DFT results

| compound | functional | remark | Pugh ratio (K/G) | longitudinal sound velocity [km s⁻¹] | v<sub>t</sub> [km s⁻¹] | average speed of sound [km s⁻¹] | Debye characteristic temperature [K] | amorphous limit of the lattice thermal conductivity [W m-1 K-1] | measured |
|---|---|---|---|---|---|---|---|---|---|
| hexagonal Ni<sub>3</sub>In | r²SCAN | metallic, and in good metals electrons carry most of the heat | 2.59 | 5.16 | 2.61 | 2.92 | 373 | 1.1 | Debye temperature 297 K (single crystal, calorimetric, low-temperature specific heat) |